compound; space group; system; method; remark; result; measured
CoNi2Si6; P-3m1; -; PBEsol; -; "a 3.766 angstrom; cell length c 9.323 angstrom"; -
Mo2Nb; P-3m1, No. 164; (10-10) surface plane, 13.1 Å thick film; PBEsol; doubtful: the cells may differ in a second way, such as a distortion that only some of them made, so their differences needn't come from the stated change; N(E) within ~0.2 eV of EF 0.906 states/eV per atom; -
Al2O3 (alumina); R-3, No. 148; (11-20) surface plane, 9.6 Å thick film; PBE0@PBE; -; electron affinity χ 2.82 eV; Al2O3 (amorphous): electron affinity 3 eV
cristobalite-type AlPO4; I-4; -; MACE-MPA-0 (machine-learned potential); -; ΔHf -2.84 eV/atom; AlPO4 (phase not stated): formation enthalpy -1733.8 kJ/mol, or -2.9949 eV/atom (single crystal, 298 K)
NaAgSn; P63/mmc; Al substituting for Sn, 1 in 12; PBE; -; substitutional energy 0.50 eV; -
α-Ti3Au; Pm-3m, No. 221; (111) surface plane, 13.9 Å thick film; PBE; -; calculated band gap 0.00 eV; bulk Ti3Au (A15, Pm-3n): band gap 0 eV (a metal, no gap)
Sn2Ge3CSi4; Cm; -; PBEsol; -; cell volume per atom 21.0 A^3/atom; -
Cd2As3P; C2, No. 5; -; PBEsol; -; ΔHf -0.05 eV/atom; -
RuCoNiCu; I-4m2; (100) surface, 7.1 Å film; LDA; doubtful: it includes the strain energy of another functional's geometry; surface energy γ 2.84 J/m^2; -
Mo (molybdenum); -; Mn_Mo center, 1 out of 32; PBE; -; "a 3.153 angstrom; ⟨dNN⟩ (dopant site, 8-fold coordination) 2.733 angstrom; change in average atomic volume -0.585 %"; -
Zn2Mg3O5; Immm, No. 71; (001) surface plane, 22.7 Å thick film; r2SCAN; -; surface energy γ 1.85 J/m^2; -
Cu3Fe; P4/mmm, No. 123; (110) surface plane, 3.6 Å thick film; LDA; doubtful: it includes the strain energy of another functional's geometry; surface energy γ 2.52 J/m^2; -
ZrW3O8; P1; -; SevenNet-0 (machine-learned potential); doubtful: it relaxed to a cell whose proportions differ from the given one's by over 8%; θD from elastic constants 330.6 K; -
BiSbSe2Te; P2/m; sheet, 2 layers; HSE06@PBE; -; calculated smallest direct gap 0.926 eV; bulk BiSbSe2Te (tetradymite solid solution, R-3m): band gap 0.3 eV (77 K, scanning tunneling spectroscopy)
CrSBr; Pmmn; sheet, 2 layers; SCAN; -; highest spin magnetic moment among all atomic sites 2.984 μB; -
baddeleyite-type hafnium oxide; -; (010) surface plane, 10.4 Å thick film; revPBE; doubtful: it includes the strain energy of another functional's geometry; surface energy γ 2.35 J/m^2; -
Cd2MgCu3P4; P-42m, No. 111; -; SevenNet-0 (machine-learned potential); -; incompressibility 80 GPa; -
YGe2TaO8; I-4, No. 82; -; LDA; -; ΔHf -2.78 eV/atom; -
CrNaSe2; R-3m, No. 166; Pt_Cr center, 25% Pt substitution; RPBE; doubtful: the moment doesn't fit the electron count, so bands are partly filled on this k-mesh; "total magnetic moment per cell 8.685 μB; highest spin magnetic moment among all atomic sites 3.307 μB"; -
Cu2Pt; P21/m, No. 11; -; r2SCAN; -; cell volume per atom 13.0 A^3/atom; -
Pb6SeS5; C2/m, No. 12; -; optB88-vdW; doubtful: it includes the strain energy of another functional's geometry; ΔHf -0.72 eV/atom; -
GaInAsN; Pmm2, No. 25; -; PBEsol; -; calculated band gap 0.00 eV; -
SnGe10Si; Pm, No. 6; neutral V_Ge center (site 10 of 10), cell size N_atoms = 24; LDA; -; N(E) within ~0.4 eV of EF 0.225 states/eV per atom; -
ReTe2 (rhenium ditelluride); Pa-3, No. 205; (110) surface plane, 4.6 Å thick film; PBE; -; calculated band gap 0.00 eV; -